Computed values

monoclinic Al2 In1 N4 Sc1 (C2/m) | HSE06 | elastic Debye temperature θ_D 801.7 K
tetragonal Lu1 O8 P1 Sb1 Y1 (I-4m2) | PBEsol | elastic Debye temperature θ_D 424.8 K
tetragonal Be1 Ge1 Os1 (I4mm) | N12 | elastic Debye temperature θ_D 533.6 K
Pt2Pd2Hg (Immm) | PBEsol | elastic Debye temperature θ_D 232.8 K
orthorhombic Al2 As3 Ga1 (C222) | GFN1-xTB (tight binding) | elastic Debye temperature θ_D 304.4 K
rhombohedral Al1 Ga2 N5 Sc2 (R-3m) | PBEsol | elastic Debye temperature θ_D 758.8 K
SrF2 (Pnma) | r2SCAN | elastic Debye temperature θ_D 343.3 K; vs experiment: SrF2 (Fm-3m): Debye temperature = 380 K (from elastic constants, ultrasonic elastic constants at low temperature)
monoclinic N3 Nb3 Sb1 Ta1 (Cm) | PBEsol | elastic Debye temperature θ_D 428.0 K
Mn3FeAl4 (P4/mmm) | PBEsol (remark: doubtful) | elastic Debye temperature θ_D 567.2 K
rhombohedral Mg1 Pb1 Se1 Te1 (R3m) | PBEsol | elastic Debye temperature θ_D 218.5 K
orthorhombic Al2 Rh1 Ru2 Ti1 (Cmmm) | PBEsol | elastic Debye temperature θ_D 512.2 K
rhombohedral As1 Au1 Ba2 (R3m) | PET-OMAD-S (machine-learned potential) | elastic Debye temperature θ_D 136.3 K
BaNiSn2 (R-3m) | PBEsol | elastic Debye temperature θ_D 237.9 K
monoclinic Mo6 Ta4 Ti1 Zr1 (C2/m) | PBEsol | elastic Debye temperature θ_D 276.8 K
monoclinic Pb2 Se1 Sn3 Te4 (C2/m) | PBEsol | elastic Debye temperature θ_D 208.5 K
CaHgI2 (R-3m) | PBEsol | elastic Debye temperature θ_D 95.90 K
tetragonal N1 O1 Sr1 Y1 (P4/mmm) | PBEsol | elastic Debye temperature θ_D 533.4 K
Nb5Pt (C2/m) | PBEsol | elastic Debye temperature θ_D 323.8 K
orthorhombic Ga1 Ir2 Y2 (Immm) | PBEsol | elastic Debye temperature θ_D 251.3 K
RbSiH3 (P21/m) | LDA | elastic Debye temperature θ_D 252.0 K
tetragonal Au1 Cd1 Zr2 (P4mm) | PBEsol | elastic Debye temperature θ_D 258.4 K
tetragonal Ir2 Mo1 Ta1 (I-4m2) | PBEsol | elastic Debye temperature θ_D 380.5 K
Au2PdSn (I-4m2) | PBEsol | elastic Debye temperature θ_D 148.4 K
trigonal Al2 Ga1 N6 Sc3 (P-3m1) | r2SCAN | elastic Debye temperature θ_D 848.0 K